First-principles data

Crystal  Symmetry  System  Theory  Remark  Result  lab value
TaNbCN  P3m1  -  PET-MAD-S 1.6 (machine-learned potential)  without LO-TO splitting  top zone-centre optical mode 703 cm^-1  -
Y3Sc3InN7  R3m  -  PET-OMat-S (machine-learned potential)  -  G_Hill 110.1 GPa; aggregate Young's modulus Y (VRH) 270.8 GPa; elastic tensor component C11 328.7 GPa; elastic tensor component C12 93.61 GPa; elastic tensor component C13 80.34 GPa; elastic tensor component C33 334.7 GPa  -
KLaCr2O6  P4/mmm  -  PET-OMat-S (machine-learned potential)  -  lowest q = 0 optical phonon frequency ν_opt (minus sign if imaginary) 97.28 cm^-1  -
SiO2  I4_1/amd  -  PBE+D3(BJ)  -  atomic volume 8.7 Å^3/atom  SiO2 (P3221): volume = 13.03 Å³/atom (diffraction)
CoMo  Pm-3m  with the lattice vectors of WMo  DFT-PBEsol  doubtful  mean Fermi velocity ⟨vF⟩ 3.096 10⁵ m/s  -
WSSe  P-6m2  external pressure of 1 GPa  PBE+D3(BJ)  -  lattice parameter along the a axis 3.203 Å; lattice parameter c 12.30 Å; mass per unit volume 8.959 g/cm³; average distance from each atom to its closest neighbor 2.468 Å; mean W-site bond distance (CN = 6) 2.468 Å  -
SnGeO2  -  two-dimensional crystal  HSE06@PBE  -  conduction band minimum below the vacuum level 3.67 eV  -
Au12Sn3Sb  Pmm2  -  DFT-PBEsol  -  atomic volume 18.6 Å^3/atom  -
1T-PtSe2  P-3m1  under biaxial strain of +3% in the (0001) plane, other dimensions fixed  DFT (LDA)  without LO-TO splitting  top zone-centre optical mode 215 cm^-1  -
NiAl  C2/m  +2% (010) biaxial strain  DFT-r2SCAN  -  atomic volume 12.5 Å^3/atom  unstrained NiAl (Pm-3m): volume = 11.96 Å³/atom (diffraction)
GeO2  P63/mmc  -  HSE06@PBE  -  calculated E_gap 4.86 eV  GeO2 (rutile, P42/mnm): band gap = 4.68 eV
ScCu2AlO4  P-3m1  -  PBE+U  -  calculated minimum vertical band gap 2.734 eV  -
pyrochlore AgTaO3  -  -2.4% (110) biaxial strain  DFT-PBEsol  -  calculated E_gap 0.79 eV  -
CuZrWO6  P42nm  +2% biaxial strain in the (110) plane, other dimensions held  DFT-PBEsol  -  largest single-site spin moment (m_max) 0.625 μB; average of the two in-plane principal stresses (tension taken as positive) 7.907 GPa  -
CuAlNI  R3m  -  DFT-PBEsol  -  mass per unit volume 5.328 g/cm³; average distance from each atom to its closest neighbor 2.107 Å; lattice parameter along the a axis 3.568 Å; lattice parameter c 19.63 Å; mean I-site bond distance (CN = 3) 2.776 Å  -
HfGeSi2O8  C2/m  -  PET-MAD-S 1.6 (machine-learned potential)  -  lowest q = 0 optical phonon frequency ν_opt (minus sign if imaginary) 103.3 cm^-1  -